Calculated properties

[DFT (PBE)] BaCuF4 (Cmc21): lattice constant a = 4.295 Å, lattice constant b = 14.65 Å, lattice constant c = 5.806 Å, density = 5.033 g/cm³, mean distance to the nearest neighbour = 2.122 Å [experiment: a = 4.476, b = 13.972, c = 5.551 Å (on the paper's own axes)]